Computed values

compound	space group	case	functional	remark	result	experiment
BaMg	Pmma	-	PET-OMat-S (machine-learned potential)	-	atomic volume 41.9 Å^3/atom	-
Ti3TaAl4	C2/m	substitutional zinc impurity at the aluminum site (site 1 of 2), substitution level 1/16	TM	-	density of states within about 0.4 eV of the Fermi energy 0.752 states/eV per atom	-
V5WRu4	P4/mmm	(1 0 1) surface plane, d_slab = 11.7 Å	LDA	-	calculated band-gap energy 0.00 eV	-
MgSc2B6	-	(10-10)-oriented film, approximately 14 Å in thickness, {11-20}-oriented with respect to the parent hexagonal axes	PBEsol	-	calculated band-gap energy 0.00 eV	-
barium hydride nitride	P-3m1	-	PET-OMAD-S (machine-learned potential)	-	atomic volume 22.4 Å^3/atom	Ba2NH (R-3m): volume = 23.97 Å³/atom (293 K, diffraction)
La4Cu4S7O	R3m	-	HSE06	-	calculated band-gap energy 2.63 eV	-
orthorhombic BeSiN2	Pna21	Rh substituting for Si, 1 in 8	r2SCAN	-	total magnetization of the cell 1 μ_B; largest single-site spin moment (m_max) 0.437 μ_B	-
ordered Sr0.5Ca1.5Zn	P4mm	substitutional copper impurity at the zinc site (next to 4 Ca and 4 Sr), substitution level 1/8	HSE06	-	energy of substitution 0.47 eV	-
Ge2Bi2S5	P-3m1	-	LDA	-	B0 51 GPa	-
La2FeCoSn2N2	P-4m2	-	r2SCAN	-	density of states within about 0.4 eV of the Fermi energy 0.338 states/eV per atom; near-EF spin polarization -13.72 %; largest single-site spin moment (m_max) 2.651 μ_B	-
V2MoMn	Fm-3m	(110) surface, 10.4 Å film	optB86b-vdW	-	density of states within about 0.2 eV of the Fermi energy 0.931 states/eV per atom	-
Pd2AsTe	P-6m2	(11-20) surface plane, d_slab = 7.9 Å	HSEsol	doubtful: it includes the strain energy of another functional's geometry	E_surf 0.60 J/m²	-
Mg6MnGa2	-	(10-10) film, about 14 Å thick (on the ordered crystal's own axes), with In for the outermost Ga	HSE06	-	net magnetization 0.45 Bohr magnetons per atom	-
La2Y3LuO9	P3m1	neutral Lu-on-Y antisite (site 2 of 3), 45-atom cell, from the pure elements	PBEsol	-	energy of formation 0.25 eV	-
CoPt8	I4/mmm	-	HSE06	-	density of states within about 0.2 eV of the Fermi energy 0.604 states/eV per atom; near-EF spin polarization 1.90 %; largest single-site spin moment (m_max) 2.501 μ_B	-
alpha-PbO2-type germanium oxide	-	substitutional boron impurity at the germanium site, substitution level 1/8	WC	doubtful: it includes the strain energy of another functional's geometry	energy of substitution 1.43 eV	-
Sc3SiN	P4/mbm	(100) surface, 6.0 Å film	LDA	-	work function 2.58 eV	-
MgZnTe2	Pna21	(010) surface, 13.3 Å film	HSE06	-	average nearest-neighbor distance 2.661 Å; film thickness (nucleus to nucleus) 11.64 Å; closest atom–atom distance 2.571 Å	-
orthorhombic silver aluminum oxide	-	substitutional indium impurity at the silver site, substitution level 1/8	PBEsol	-	energy of substitution -0.89 eV	-
ordered In0.4Al0.6Sb	I-4m2	neutral indium vacancy, 30-atom supercell	r2SCAN	-	mean outward displacement of first-shell atoms from the defect site -0.300 Å; maximum host-atom displacement 0.318 Å	-
ZrSi2	C2/c	Bi substituting for Si (next to 4 Si and 4 Zr), 1 in 20	PBEsol	-	energy of substitution 1.82 eV	-
zinc aluminate spinel	Fd-3m	substitutional sulfur impurity at the oxygen site, substitution level 1/16	LDA	doubtful: it includes the strain energy of another functional's geometry	energy of substitution 4.95 eV	-
Ba3Au	R-3m	(11-20) surface plane, d_slab = 13.8 Å	r2SCAN	-	density of states within about 0.2 eV of the Fermi energy 1.218 states/eV per atom	-
GeSi5	P63mc	neutral silicon-on-germanium antisite, Ge-rich environment, 48 atoms per supercell	r2SCAN	-	energy of formation -0.08 eV	-